rhombohedral InBi2Te4 in R-3m, ordered R-3m structure with 40% unlike-atom pairs; v2-sregTM; calculated electronic band gap: 0.0 eV
cubic CsHgBr3 in Pm-3m; optB88-vdW; mean atomic volume: 35 Å³/atom [measured: volume = 38.42 Å³/atom (diffraction)]
trigonal NbW3Se7Te in P3m1, [1-100] axis strained uniaxially by +1.5%; r2SCAN+D3(BJ); density of states within about 0.4 eV of the Fermi energy: 0.248 states/eV per atom; strain energy: 2.093 meV/atom; applied uniaxial stress (σ > 0 for tension): 2.155 GPa
monoclinic TaWCr2C4 in C2/m, in the TaWV2C4 lattice; HSE06; calculated electronic band gap: 0.0 eV
rhombohedral GaAl3P3As in R3m, in the GaAl3P3Sb lattice; PBEsol; hole effective mass (harmonic mean over directions): 0.257 m_e; arithmetic mean of the Voigt and Reuss shear moduli: 44.11 GPa; polycrystalline Young's modulus (Hill): 107.1 GPa; stiffness matrix element C11: 127.7 GPa; stiffness matrix element C12: 33.07 GPa
orthorhombic Ag2HgSnS2Se2 in Amm2; B3PW91 (remark: doubtful); median optical transition energy: 5.120 eV
PbZn2SeTe2 in P3m1; SevenNet-0 (machine-learned potential); arithmetic mean of the Voigt and Reuss shear moduli: 8.75 GPa; polycrystalline Young's modulus (Hill): 24.26 GPa; stiffness matrix element C11: 52.16 GPa; stiffness matrix element C12: 26.23 GPa; stiffness matrix element C13: 25.28 GPa; stiffness matrix element C33: 63.36 GPa
Sr2SnS3 in C2/c; evGW0@PBEsol; calculated electronic band gap: 2.8 eV
orthorhombic NaBBr4 in Cmcm; LDA; calculated lowest direct band-gap energy E_dir: 4.431 eV
Ta2TiGe in Cmcm; r2SCAN; bulk modulus B_0: 180 GPa
trigonal Cd5BeS5Te in P3m1; M08-HX; calculated lowest direct band-gap energy E_dir: 2.849 eV
orthorhombic Rb2CuBrCl2I in Amm2; PET-OMat-S (machine-learned potential) (remark: not the ground state); arithmetic mean of the Voigt and Reuss shear moduli: 5.43 GPa; polycrystalline Young's modulus (Hill): 13.67 GPa; Poisson's ratio (Hill): 0.258; polycrystalline longitudinal sound velocity: 2.270 km/s; transverse elastic wave velocity in the polycrystal: 1.296 km/s; θ_D from the mean sound velocity: 128.0 K
rhombohedral TiSHCl in R3m, (0001) plane strained biaxially by +1.6%; rVV10; hole effective mass (harmonic mean over directions): 1.369 m_e; strain energy: 5.103 meV/atom; mean biaxial stress (tension positive): 3.302 GPa
orthorhombic Ti2Au2Al3Ga in Fmmm; PET-MAD-S 1.6 (machine-learned potential); formation energy: -0.5 eV per atom
monoclinic IrSbP in P21/c, +1.6% (001) biaxial strain, out-of-plane dimension fixed; HSE06 (remark: doubtful); hole effective mass (harmonic mean over directions): 0.385 m_e
rhombohedral BiAlO3 in R3c; r2SCAN; hole effective mass (harmonic mean over directions): 1.976 m_e